Simulation summary

| Formula | Space group | System | lab value | Method | Remark | Result |
|---|---|---|---|---|---|---|
| HfPtSe4 | P2/m, no. 10 | - | - | rSCAN | doubtful: the gap is so narrow that the bands may be inverted | hole mass (harmonic mean over directions) 0.322 m_e |
| ScFeGe | P-62m, no. 189 | - | - | PET-OMat-S (machine-learned potential) | - | volume 16.0 Å³ per atom |
| AuGaSSe | Pmm2, no. 25 | - | - | LDA | - | density of states within about 0.2 eV of the Fermi level 0.156 states/eV per atom; mean Fermi velocity 3.385 10⁵ m/s |
| InGaPAs | R3m, no. 160 | - | - | PBEsol | without LO-TO splitting | highest zone-center phonon frequency 315 cm⁻¹ |
| MgScSe2I | I-4m2, no. 119 | - | - | PBEsol+SOC | - | mean electron effective mass 0.58 electron masses |
| InPb2NbO6 | P4/mmm, no. 123 | - | - | PBEsol | - | calculated smallest direct gap 1.684 eV |
| Ca2ZrTiO6 | Pmm2, no. 25 | - | - | PBE | - | formation energy -3.16 eV per atom |
| cubic zirconium(IV) oxide | Fm-3m, no. 225 | - | - | PBEsol | - | hole mass (harmonic mean over directions) 0.704 m_e |
| RbLi4La | P6/mmm, no. 191 | -1% uniaxial deformation along [0001] | - | PBEsol | without LO-TO splitting | highest zone-center phonon frequency 310 cm⁻¹ |
| Na2SO | P31m, no. 157 | - | - | MACE-MPA-0 (machine-learned potential) | - | volume 17.9 Å³ per atom |
| La2Zn17 | R-3m | - | volume 16.89 Å³/atom (diffraction) | PBE | - | volume 16.9 Å³ per atom |
| FeNi3B4 | Pm, no. 6 | - | - | PBEsol | - | density of states at the Fermi level 0.427 states/eV per atom; spin polarisation near the Fermi level -8.52 %; largest spin moment on one atom 0.583 μB |
| Pt2CuAl | P4/mmm, no. 123 | +2.4% uniaxial deformation along [001] | - | MACE-MPA-0 (machine-learned potential) | - | lowest optical phonon at the zone centre (negative if imaginary) 94.65 cm⁻¹ |
| Pb2ZrSnO6 | I4mm, no. 107 | - | - | PBEsol | - | density 8.512 g/cm³; mean distance to the nearest neighbour 2.140 Å; lattice constant a 5.818 Å; lattice constant c 8.303 Å; mean distance from the Sn site to its 6 nearest neighbours 2.061 Å |
| Fe (elemental iron) | Fm-3m, no. 225 | - | Fe (Im-3m): longitudinal speed of sound 5.95 km/s (298 K, electrolytic iron), Debye temperature 467 K (bulk Fe, approximate value); Fe (α, Im-3m): transverse speed of sound 3.24 km/s (298 K) | PET-OMat-S (machine-learned potential) | - | longitudinal speed of sound in a polycrystal 5.188 km/s; transverse speed of sound in a polycrystal 3.335 km/s; elastic Debye temperature 500.7 K |
| Cd2Hg2ZnS5 | Imm2, no. 44 | - | - | PBEsol | - | hole mass (harmonic mean over directions) 0.142 m_e |